Calculated properties

ordered Ti0.75Zr0.25O2 (Cmmm, no. 65) was studied in DFT (PBEsol), where its V/N equals 10 Å^3/atom. Within DFT (PBEsol), gallium phosphide (Pa-3, no. 205) is found to have a V/N of 18 Å^3/atom. When GaP (F-43m) is measured, the volume is 20.24 Å³/atom (diffraction). Within DFT (PBE), TiCo2Al (P4/mmm, no. 123) (-3% [001] uniaxial strain) is found to have a DOS near EF (about ±0.2 eV) of 0.534 states/eV per atom, a mean Fermi speed of 2.976 10⁵ m/s, a spin polarization near the Fermi level of 23.08 % and a largest local spin magnetic moment μ_spin of 0.501 μ_B. In the lab, unstrained TiCo2Al (Fm-3m) shows an ordered moment of 0.35 μB (for Co). Within DFT (PBE), magnesium germanium nitride (R3m, no. 160) (at 15 GPa) is found to have a V/N of 11 Å^3/atom. Within r2SCAN+D3(BJ), WHfSe2Te2 (P-6m2, no. 187) (-1% [11-20] uniaxial strain) is found to have a V/N of 25 Å^3/atom. beta′-AgZn (Pm-3m, no. 221) was studied in DFT (PBEsol) (remark: without LO-TO splitting), where its highest-frequency Γ mode without LO–TO splitting equals 162 cm⁻¹. Within DFT (PBE), Ta2AgAl (Pmmm, no. 47) is found to have a DOS near EF (about ±0.2 eV) of 0.628 states/eV per atom. Within DFT (r2SCAN), B2 TiRu (-0.8% isotropic strain within the (110) plane) (remark: without LO-TO splitting) is found to have a highest-frequency Γ mode without LO–TO splitting of 237 cm⁻¹. Pd2Pb3 (P-3m1, no. 164) was studied in PET-MAD-S 1.6 (machine-learned potential), where its ΔHf equals -0.2 eV atom⁻¹. Within DFT (PBE), K2TaNbO6 (P4/mmm, no. 123) (at 5 GPa) is found to have a V/N of 13 Å^3/atom. TiMoN2 (R-3m, no. 166) was studied in DFT (PBE) (remark: without LO-TO splitting), where its highest-frequency Γ mode without LO–TO splitting equals 576 cm⁻¹. Within SCAN, Mo4S5SeTe2 (Cm, no. 8) (remark: doubtful) is found to have a directionally averaged hole effective mass (harmonic mean) of 0.927 m_0.